DFT results

A nanosheet of BiSbSeTe2 (R3m, #160) (1L) was studied in PBEsol+D3(BJ) (remark: doubtful), where its electron affinity (EA) equals 4.4 eV. A sheet of Mo2S3Te (P21/m) (1 layer) was studied in PET-MAD-S 1.6+D3(BJ) (machine-learned potential), where its cleaving energy equals 0.4 J m⁻². Within DFT-PBEsol, LiSbTe2 (P-3m1) (remark: doubtful) is found to have a static dielectric constant κ of 64. Within DFT-PBEsol, WMo3N2(100) (Imm2, #44) (film 4.2 angstroms in thickness) is found to have a surface energy γ of 2.3 J m⁻². 4H-tin disulfide was studied in PBE+D3(BJ), where its V/N equals 22 Å3/atom. Within DFT-r2SCAN, Mg_{Zn} (next to 9 Al and 3 Zn) in Zn3Al5 (P2/m, #10) (8.33% Mg substitution) is found to have a density of states within about 0.4 eV of the Fermi energy of 0.305 states/eV per atom. Within RPBE, nickel diarsenide (Fm-3m, #225) is found to have a density of states within about 0.2 eV of the Fermi energy of 0.319 states/eV per atom. CrPAs (C2/m, #12) was studied in DFT-PBEsol, where its shortest nearest-neighbor distance equals 2.263 Å. A nanosheet of Ge2CO2 (I-4m2, #119) (number of layers: 4) was studied in DFT (LDA), where its m_e* equals 0.27 mₑ. Within PBE+D3(BJ), Zn2PBr (P3m1, #156) is found to have a bulk modulus K of 37 GPa. GaAl3AsSb3 (R3m) was studied in DFT-r2SCAN, where its a equals 4.277 Å and its unit cell dimension c equals 41.91 Å. In the lab, bulk YN (Fm-3m) shows a smallest direct gap of 1.45 eV (powder, optical absorption edge). rock-salt yttrium nitride(110) (Fm-3m, #225) (film 6.9 angstroms in thickness) was studied in DFT-r2SCAN, where its computed smallest valence-to-conduction band gap at the same k-point equals 1.251 eV. fcc silver was studied in DFT (LDA), where its density of states within about 0.4 eV of the Fermi energy equals 0.293 states/eV per atom. Mg_{Cd}⁰ in Mg3CdO4 (Pm-3m, #221) (32-atom supercell) was studied in HSE06@PBE, where its computed largest gap near E_F equals 2.845 eV and its computed highest occupied to lowest unoccupied eigenvalue gap equals 2.845 eV. Within DFT-PBEsol, Zn5S3SeTe (Imm2, #44) is found to have a bulk modulus K of 66 GPa. Within PBE+D3(BJ), Hf3ZrSe2S2Te4 (Cm, #8) is found to have a mass per unit volume of 7.194 g cm⁻³, an average distance from each atom to its closest neighbor of 2.668 Å, an a of 26.39 Å, a cell length b of 3.758 Å, a unit cell dimension c of 6.525 Å and a lattice angle β of the conventional cell of 104.1 deg. A nanosheet of Pb2SO was studied in DFT-PBE, where its hole effective mass m_h* harmonically averaged over directions equals 0.461 mₑ. Within DFT (LDA), W3MoS6O2 (Cm, #8) is found to have a computed VBM–CBM gap of 0.8 eV. Within r2SCAN+rVV10, In_{Sr} in strontium nitride chloride (R-3m, #166) (on 1 of 14 sublattice sites) is found to have a M_tot per cell of 1 Bohr magnetons and a highest spin moment of any atom of 0.220 Bohr magnetons. In experiments on In (phase not stated), the mean surface energy is 0.674 J/m² (high temperature, printed temperature unit doubtful). indium(001) (Cmce, #64) (film 12.6 angstroms in thickness) was studied in PBE+D3(BJ) (remark: doubtful: it includes the strain energy of another functional's geometry), where its surface energy γ equals 0.5 J m⁻². WMo3STe7 (Pm, #6) was studied in PBE+D3(BJ), where its a equals 6.290 Å, its cell length b equals 3.414 Å and its unit cell dimension c equals 13.35 Å. Within DFT-PBE, Ag_{Zn} (12-fold site) in Ta4Zn5 (I4/mmm, #139) (10% Ag substitution) is found to have an a of 9.297 Å, a unit cell dimension c of 3.455 Å, an average distance from the dopant site to its 12 nearest neighbors of 2.928 Å and an atomic volume change ΔΩ/Ω_0 of 1.162 %. I_{Te} in tellurium-I (on 1 of 27 sublattice sites) was studied in DFT (LDA) (remark: doubtful: it includes the strain energy of another functional's geometry), where its energy of substitution equals -0.1 eV. Ga4TeSe3 (P3m1, #156) was studied in revPBE+D3(BJ), where its computed largest gap near E_F equals 0.500 eV and its computed highest occupied to lowest unoccupied eigenvalue gap equals 0.500 eV. Bi substituting for Cd (site 2 of 2) in CdAlGaS4 (P2) (1 in 4) was studied in WC (remark: doubtful: it includes the strain energy of another functional's geometry), where its energy of substitution equals 2.5 eV. In experiments on MgZnO2 (alloy, P63mc), the band gap is 4.5 eV (film). Within HSE06@PBE, MgZnO2(11-20) (P3m1, #156) (film 8.2 angstroms in thickness) is found to have a computed smallest valence-to-conduction band gap at the same k-point of 3.791 eV. Pt_{Pd} in PdNiGaAs (Pmn21, #31) (on 1 of 8 sublattice sites) was studied in DFT-PBEsol, where its density of states within about 0.4 eV of the Fermi energy equals 0.347 states/eV per atom. Within PBE+D3, InCu3O2(0001) (R-3m, #166) (film 13.0 angstroms in thickness) is found to have a VBM depth below vacuum of 4.3 eV. Within MACE-MPA-0 (machine-learned potential), YCuOTe (P3m1, #156) is found to have a C44 of 8.88 GPa, a ν_H of 0.367, a longitudinal acoustic velocity (polycrystalline average) of 3.855 km/s, a speed of sound (shear waves, polycrystal) of 1.765 km/s and a Debye temperature from elastic constants of 213.2 K. Mo substituting for Si (site 2 of 5) in SiC (P3m1) (1 in 20) was studied in MACE-MPA-0 (machine-learned potential), where its energy of substitution equals 3.3 eV. Within DFT-r2SCAN, NaCl-type barium selenide(110) (film 6.9 angstroms in thickness) is found to have an average distance from each atom to its closest neighbor of 3.254 Å, a slab thickness between the outermost nuclei of 4.566 Å and a shortest nearest-neighbor distance of 3.231 Å. A sheet of Sn3SeS5 was studied in DFT-PBEsol, where its ΔE_f equals -0.4 eV atom⁻¹.